Calculated properties

| formula | space group | system | theory | remark | result | lab value |
|---|---|---|---|---|---|---|
| Al8 Ca1 Cd1 O14 | C2 | - | PBEsol | doubtful | directionally averaged hole effective mass (harmonic mean) 1.505 m₀ | - |
| Al4 N3 P1 | Pm | - | HSE06 | - | average volume per atom 12.4 Å^3/atom | - |
| MnP-type WP | Pnma | -1% uniaxial strain along [100] | r²SCAN | - | electron-phonon interaction constant lambda 0.483; electronic mean free path ℓ at 300 K 4.606 nm | unstrained WP (Pnma): electron–phonon coupling constant 0.453 (single crystal, by McMillan's formula, McMillan formula) |
| Ba2 O3 Sc1 | Immm | +1.5% uniaxial strain along [001] | r²SCAN-L | - | N(E) within ~0.2 eV of EF 0.126 states/eV per atom; E(ε) − E(0) 1.528 meV per atom; applied uniaxial stress (σ > 0 for tension) 1.887 GPa | - |
| Ba1 Mg1 O1 Po1 | P6₃mc | - | HISS+SOC | - | computed band gap 2.05 eV | - |
| RbKCa2Sb2 | P4mm | - | vdW-DF3-opt2 | doubtful: it includes the strain energy of another functional's geometry | formation energy from the elements -0.85 eV/atom | - |
| Ba1 Ni1 Sn3 | I4mm | - | PBEsol | - | lowest optical phonon frequency at Γ (imaginary shown as negative) 76.80 cm^-1 | - |
| Ir1 Mo2 Ni1 | I4/mmm | - | PET-OMat-S (machine-learned potential) | - | formation energy from the elements -0.14 eV/atom | - |
| ordered Ca₂ZnSb₀.₅As₀.₅Bi | Cm | - | AM05 | doubtful: it includes the strain energy of another functional's geometry | formation energy from the elements -0.74 eV/atom | - |
| aluminum arsenide | P4₂/mnm | -2.4% uniaxial strain along [110] | r²SCAN | - | average volume per atom 23.7 Å^3/atom | unstrained AlAs (F-43m): volume 22.67 Å³/atom (diffraction) |
| RbAuH2I4 | I222 | - | r²SCAN | without LO-TO splitting | highest optical phonon frequency at Γ 646 cm^-1 | - |
| BaGa3Si | I4mm | - | r²SCAN | - | lattice constant a 4.645 Å; c-axis lattice parameter 10.15 Å; density 5.681 g/cm^3; ⟨dNN⟩ 2.751 Å; average nearest-neighbor distance around Ga (CN = 4) 2.641 Å | - |
| Cd2 Pb1 Rb2 Se4 | C2/m | - | PBEsol | - | average volume per atom 30.4 Å^3/atom | - |
| post-perovskite magnesium metagermanate | - | +1% biaxial strain in the (010) plane | r²SCAN | - | static dielectric constant 24.6 | unstrained MgGeO3 (Pbca): static permittivity 6.8 (polycrystal, microwave dielectric measurement) |
| Al5 As1 In1 Sb5 | P3m1 | +3% biaxial strain in the (11-20) plane, other dimensions held | PBEsol | - | computed band gap 0.15 eV | - |
| As4 Cu2 Mg2 Sr3 | P3̄m1 | - | LDA+SOC | - | average volume per atom 22.0 Å^3/atom | - |